Calculated properties

Calculations on La6SbSe5 (space group C2/m) with r2SCAN+rVV10 (remark: metallic, and in good metals electrons carry most of the heat) yield a bulk over shear modulus of 1.98, a longitudinal sound speed of 4.33 km/s, a transverse sound speed of 2.38 km/s, a mean sound speed of 2.65 km/s, a Debye temperature of 257 K and a minimum lattice thermal conductivity of 0.53 W/(m K). Calculations on Rh3SiB (space group P21/m) with r²SCAN (remark: metallic, and in good metals electrons carry most of the heat) yield a bulk over shear modulus of 3.64, a longitudinal sound speed of 5.81 km/s, a transverse sound speed of 2.61 km/s, a mean sound speed of 2.94 km/s, a Debye temperature of 382 K and a minimum lattice thermal conductivity of 1.2 W/(m K). With r²SCAN, we obtain for MgTiNi2 (space group P4/mmm) (remark: metallic, and in good metals electrons carry most of the heat) a bulk over shear modulus of 2.21, a longitudinal sound speed of 5.67 km/s, a transverse sound speed of 3.01 km/s, a mean sound speed of 3.37 km/s, a Debye temperature of 418 K and a minimum lattice thermal conductivity of 1.1 W/(m K). Calculations on tetragonal Ag2HgI4 with r2SCAN+rVV10 yield a bulk over shear modulus of 3.66, a longitudinal sound speed of 2.12 km/s, a transverse sound speed of 0.95 km/s, a mean sound speed of 1.07 km/s, a Debye temperature of 96 K and a minimum lattice thermal conductivity of 0.20 W/(m K). Experimentally, Ag2HgI4 (I-4) has a Debye temperature of 82 K (from elastic constants, longitudinal and transverse sound velocities). With r²SCAN, we obtain for Sc4Bi2N (space group I4/mmm) (remark: metallic, and in good metals electrons carry most of the heat) a bulk over shear modulus of 2.00, a longitudinal sound speed of 4.36 km/s, a transverse sound speed of 2.39 km/s, a mean sound speed of 2.66 km/s, a Debye temperature of 287 K and a minimum lattice thermal conductivity of 0.67 W/(m K). Calculations on MgZr2Pt (space group P4mm) with r²SCAN (remark: metallic, and in good metals electrons carry most of the heat) yield a bulk over shear modulus of 2.05, a longitudinal sound speed of 4.41 km/s, a transverse sound speed of 2.40 km/s, a mean sound speed of 2.68 km/s, a Debye temperature of 293 K and a minimum lattice thermal conductivity of 0.69 W/(m K). Calculations on Y2RhCu2 (space group C2/m) with r²SCAN (remark: metallic, and in good metals electrons carry most of the heat) yield a bulk over shear modulus of 3.35, a longitudinal sound speed of 4.19 km/s, a transverse sound speed of 1.93 km/s, a mean sound speed of 2.18 km/s, a Debye temperature of 240 K and a minimum lattice thermal conductivity of 0.62 W/(m K). Calculations on CsW3Br3Cl4 (space group P-31c) with r2SCAN+U+rVV10 yield a bulk over shear modulus of 2.23, a longitudinal sound speed of 2.08 km/s, a transverse sound speed of 1.10 km/s, a mean sound speed of 1.23 km/s, a Debye temperature of 119 K and a minimum lattice thermal conductivity of 0.25 W/(m K). Calculations on La2MgIn2 (space group C2/m) with r²SCAN (remark: metallic, and in good metals electrons carry most of the heat) yield a bulk over shear modulus of 1.77, a longitudinal sound speed of 3.82 km/s, a transverse sound speed of 2.17 km/s, a mean sound speed of 2.41 km/s, a Debye temperature of 230 K and a minimum lattice thermal conductivity of 0.47 W/(m K). With r2SCAN+rVV10, we obtain for C8H8Cl2CoN4 (space group I4122) a bulk over shear modulus of 1.82, a longitudinal sound speed of 4.51 km/s, a transverse sound speed of 2.54 km/s, a mean sound speed of 2.82 km/s, a Debye temperature of 374 K and a minimum lattice thermal conductivity of 1.1 W/(m K). Calculations on La6AlBi (space group P4/mmm) with r²SCAN (remark: metallic, and in good metals electrons carry most of the heat) yield a bulk over shear modulus of 2.03, a longitudinal sound speed of 3.14 km/s, a transverse sound speed of 1.71 km/s, a mean sound speed of 1.91 km/s, a Debye temperature of 179 K and a minimum lattice thermal conductivity of 0.36 W/(m K). With r2SCAN+U, we obtain for Na10Co4O9 (space group P-1) a bulk over shear modulus of 2.31, a longitudinal sound speed of 5.32 km/s, a transverse sound speed of 2.79 km/s, a mean sound speed of 3.12 km/s, a Debye temperature of 385 K and a minimum lattice thermal conductivity of 1.0 W/(m K). With r²SCAN, we obtain for Li3GaGeO5 (space group Pna21) a bulk over shear modulus of 1.78, a longitudinal sound speed of 6.22 km/s, a transverse sound speed of 3.52 km/s, a mean sound speed of 3.92 km/s, a Debye temperature of 531 K and a minimum lattice thermal conductivity of 1.5 W/(m K). Calculations on Sc2TeO6 (space group P321) with r²SCAN yield a bulk over shear modulus of 2.30, a longitudinal sound speed of 7.37 km/s, a transverse sound speed of 3.87 km/s, a mean sound speed of 4.33 km/s, a Debye temperature of 565 K and a minimum lattice thermal conductivity of 1.6 W/(m K). With r²SCAN, we obtain for Ca3ZrPd4 (space group P4/mmm) (remark: metallic, and in good metals electrons carry most of the heat) a bulk over shear modulus of 2.57, a longitudinal sound speed of 4.18 km/s, a transverse sound speed of 2.12 km/s, a mean sound speed of 2.37 km/s, a Debye temperature of 256 K and a minimum lattice thermal conductivity of 0.61 W/(m K). With r²SCAN, we obtain for Ba2Pd4AuGa3 (space group P-4m2) (remark: metallic, and in good metals electrons carry most of the heat) a bulk over shear modulus of 4.76, a longitudinal sound speed of 3.47 km/s, a transverse sound speed of 1.40 km/s, a mean sound speed of 1.59 km/s, a Debye temperature of 170 K and a minimum lattice thermal conductivity of 0.45 W/(m K). With r²SCAN, we obtain for CaBiRuO6 (space group P-31c) a bulk over shear modulus of 2.10, a longitudinal sound speed of 5.22 km/s, a transverse sound speed of 2.82 km/s, a mean sound speed of 3.14 km/s, a Debye temperature of 391 K and a minimum lattice thermal conductivity of 1.1 W/(m K). Calculations on ordered Sr1.5Ca0.5Sb (space group Immm) with r2SCAN+rVV10 yield a bulk over shear modulus of 1.29, a longitudinal sound speed of 3.94 km/s, a transverse sound speed of 2.43 km/s, a mean sound speed of 2.68 km/s, a Debye temperature of 243 K and a minimum lattice thermal conductivity of 0.45 W/(m K). Calculations on MgPd4Cu3 (space group P4/mmm) with r²SCAN (remark: metallic, and in good metals electrons carry most of the heat) yield a bulk over shear modulus of 2.83, a longitudinal sound speed of 4.82 km/s, a transverse sound speed of 2.36 km/s, a mean sound speed of 2.65 km/s, a Debye temperature of 330 K and a minimum lattice thermal conductivity of 0.93 W/(m K). Calculations on La2Mo2O9 (space group P1) with r²SCAN yield a bulk over shear modulus of 2.36, a longitudinal sound speed of 4.91 km/s, a transverse sound speed of 2.55 km/s, a mean sound speed of 2.86 km/s, a Debye temperature of 351 K and a minimum lattice thermal conductivity of 0.95 W/(m K). With r²SCAN, we obtain for Mg6Ga5Sn (space group Cmmm) (remark: metallic, and in good metals electrons carry most of the heat) a bulk over shear modulus of 2.39, a longitudinal sound speed of 4.32 km/s, a transverse sound speed of 2.24 km/s, a mean sound speed of 2.50 km/s, a Debye temperature of 278 K and a minimum lattice thermal conductivity of 0.68 W/(m K). With r2SCAN+rVV10, we obtain for La2AuInTe5 (space group Cmc21) a bulk over shear modulus of 2.29, a longitudinal sound speed of 3.31 km/s, a transverse sound speed of 1.74 km/s, a mean sound speed of 1.95 km/s, a Debye temperature of 183 K and a minimum lattice thermal conductivity of 0.38 W/(m K). Calculations on HfCuAs2 (space group P4/nmm) with r²SCAN (remark: metallic, and in good metals electrons carry most of the heat) yield a bulk over shear modulus of 2.50, a longitudinal sound speed of 4.39 km/s, a transverse sound speed of 2.24 km/s, a mean sound speed of 2.51 km/s, a Debye temperature of 293 K and a minimum lattice thermal conductivity of 0.76 W/(m K). Calculations on half-Heusler TbPtSb with r²SCAN yield a bulk over shear modulus of 2.06, a longitudinal sound speed of 4.03 km/s, a transverse sound speed of 2.18 km/s, a mean sound speed of 2.44 km/s, a Debye temperature of 252 K and a minimum lattice thermal conductivity of 0.56 W/(m K).